Task: estimate the WC result for a free-standing 2D crystal of α-platinum(IV) oxide (P-3m1) (number of layers: 5).
Answer: computed band gap E$_g$ 1.3 eV
In the lab, PtO2 (P-3m1) shows a band gap of 1.8 eV (nanostructure, quoted from Jin et al.).

Q: What does GLLB-SC give for a (010) slab of monoclinic gallium sesquisulfide (13.1 Å thick layer)?
A: The computed band gap E$_g$ is 3.3 eV.
Experimentally, bulk Ga2S3 (Cc) has a band gap of 2.8 eV.

Q: What does rev-vdW-DF2 give for a free-standing 2D crystal of ordered W$_{0.5}$Mo$_{0.5}$Te$_2$ (Pmmn) (1-layer slab)?
A: The mean nearest-neighbour distance is 2.737 Å, the thickness excluding van der Waals radii is 3.639 Å, the cell length a is 3.546 Å and the b-axis length is 6.143 Å.

Q: What does DFT-PBEsol give for As$_6$In$_{17}$P$_{12}$Ru (Cm) (remark: doubtful)?
A: The highest spin magnetic moment among all atomic sites is 0.066 μB.

Task: estimate the DFT (r2SCAN) result for Ba2TiSnO6 (Fm-3m).
Answer: atomic volume 13 Å3/atom

Task: estimate the PET-OMat-S (machine-learned potential) result for AlAs$_3$In$_4$P$_2$ (R3m).
Answer: atomic volume 27 Å3/atom

Q: What does DFT-PBEsol give for a neutral C vacancy (V$_{C}$) (next to 4 Si) in C$_3$PbSi$_2$ (P6$_3$mc) (36-atom supercell, elemental reference states)?
A: The ΔE$_f$ is 3.3 eV.

Task: estimate the DFT (r2SCAN) result for a free-standing 2D crystal of BiS$_3$Sb (Cm) (1-layer slab) (remark: doubtful).
Answer: electron affinity (EA) 5.0 eV